Calculated properties

r2SCAN+D4 predicts that a sheet of CuF3 has an ionization energy of 10.2 eV.

rVV10 predicts that an atomically thin sheet of AuHS (space group Aem2) (3 layers) has an ionization energy of 4.8 eV.

DFT (r2SCAN) predicts that the (100) NaZnAsO4 surface (space group I-4) (5.1 Å film) has an ionization energy of 6.3 eV.

DFT-PBEsol predicts that the (100) surface of RbIn4I5 (space group I4/m) (10.9 Å film) has an ionization energy of 4.6 eV.

DFT (r2SCAN) gives an atomically thin sheet of InSiTe3 an ionization energy of 5.5 eV.

r2SCAN+D3(BJ) predicts that the (11-20) ZrPd2O6 surface (space group P-31m) (5.1 Å film) has an ionization energy of 7.1 eV.

HISS predicts that the (100) Na2ZnPH surface (space group P21/m) (12.0 Å film) has an ionization energy of 2.6 eV.

HSEsol+SOC gives the (11-20) ordered Ga0.75Al0.25N surface (space group R3m) (6.3 Å film) an ionization energy of 6.5 eV.

HISS gives the (010) surface of Cd3ZnS3Te (space group Cm) (4.1 Å film) an ionization energy of 6.9 eV.

hybrid DFT (HSE06) predicts that the (101) surface of Tl2MnCl2Br4 (space group I4/mmm) (22.8 Å film) has an ionization energy of 7.2 eV.

hybrid DFT (HSE06) predicts that the (11-20) CdAlSbSe surface (space group R3m) (10.8 Å film) has an ionization energy of 5.6 eV.

DFT-PBEsol gives the (11-20) ordered Cd0.6Zn0.4S0.4Te0.6 surface (space group R3m) (6.4 Å film) an ionization energy of 5.5 eV.

hybrid DFT (HSE06) predicts that cadmium-site silver (Ag_{Cd}) in a sheet of CdI2 (1 in 12) has an ionization energy of 6.6 eV.

PBEsol+D3 gives the (10-10) BeZn2STe2 surface (space group P63mc) (10.4 Å film) an ionization energy of 5.1 eV.

Experiment gives GeS (orthorhombic layered, Pnma) an ionisation energy of 5.74 eV (XPS). EV93 predicts that an atomically thin sheet of GeS (space group P3m1) (1 layer) (remark: doubtful) has an ionization energy of 6.3 eV.

DFT (r2SCAN) gives the (101) Zn2SiO4 surface (space group I-42m) (4.0 Å film) an ionization energy of 7.2 eV.

DFT-PBEsol predicts that the (11-20) TlCrOsO6 surface (space group P312) (10.2 Å film) has an ionization energy of 5.7 eV.

DFT-PBEsol predicts that a (010)-oriented film of HgGa2Se2 (about 9 Å thick ({11-20} on the underlying hexagonal axes), with S for the outermost Se) has an ionization energy of 5.1 eV.

r2SCAN+rVV10 predicts that the (101) SrAl2Te4 surface (space group P4/nbm) (7.7 Å film) has an ionization energy of 5.6 eV.

r2SCAN+D3(BJ) gives the (010) orthorhombic perovskite BiInO3 surface (space group Pna21) (11.3 Å film) an ionization energy of 5.8 eV.

SG4 gives the (100) YAsO surface (space group Imm2) (3.9 Å film) an ionization energy of 3.9 eV.

DFT-PBEsol predicts that the (110) ordered Sr0.5Ca0.5O surface (space group P4/mmm) (12.4 Å film) has an ionization energy of 3.7 eV.

hybrid DFT (HSE06) predicts that the (010) ordered Ga0.2Al0.8As0.4Sb0.6 surface (space group Cm) (6.3 Å film) has an ionization energy of 5.4 eV.

HSEsol predicts that the (110) surface of ThRhSb (space group F-43m) (4.7 Å film) has an ionization energy of 3.8 eV.

DFT (LDA) predicts that the (100) surface of RbSrSb (space group P4/nmm) (11.2 Å film) has an ionization energy of 3.2 eV.

HISS+SOC predicts that the (100) BiF3 surface (space group Cmcm) (9.5 Å film) has an ionization energy of 8.6 eV.

hybrid DFT (HSE06) predicts that the (100) K2NaI3 surface (space group Immm) (4.8 Å film) has an ionization energy of 6.5 eV.

DFT (r2SCAN) predicts that an atomically thin sheet of Ge3S2I2 (space group C2/m) (1 layer) has an ionization energy of 5.4 eV.

r2SCAN+SOC predicts that the (001) ordered Si0.5Sn0.5 surface (space group Fmmm) (21.9 Å film, hydrogen-capped) has an ionization energy of 4.1 eV.

DFT-PBEsol gives a neutral Se-on-S antisite in a sheet of ZnPSeS2 (30-atom cell) an ionization energy of 5.6 eV.

HISS gives the (110) surface of MgZrN2 (space group I41/amd) (11.0 Å film) an ionization energy of 4.7 eV.

DFT (r2SCAN) gives the (110) surface of chalcopyrite AgInSe2 (space group I-42d) (6.4 Å film) an ionization energy of 5.9 eV.